Compound & Space group & System & Theory & Calculated minimum direct band gap [eV] & measured \\
\hline
wurtzite gallium phosphide & P6₃mc & biaxially strained by +1% in the (112̄0) plane & r²SCAN & 1.711 & GaP (P63mc): band gap = 2.19 eV (nanostructure, film, 10 K, photoluminescence excitation) \\
aluminum nitride & F4̄3m & biaxially strained by -1% in the (001) plane & SCAN & 4.976 & AlN (F-43m): smallest direct gap = 5.93 eV (film, spectroscopic ellipsometry) \\